At the GGA-PBEsol level, TiS in P6̄m2, No. 187 shows a volume of 14 Å³/atom. When TiS (R-3m) is measured, the volume is 14.86 Å³/atom (diffraction).